DFT results

crystal, symmetry, case, functional, result, measured
InGaO3, P63/mmc, "(0001) biaxial strain, ε = +1.6%", DFT (PBE), volume 12.2 Å³ per atom, unstrained InGaO3 (P63/mmc): volume = 11.42 Å³/atom (diffraction)
FeCoB2, Pmn21, "(001) biaxial strain, ε = +2%", DFT (PBEsol), longest distance from B to its first shell of neighbours 1.829 Å; strain normal to the (001) plane -1.549 %, -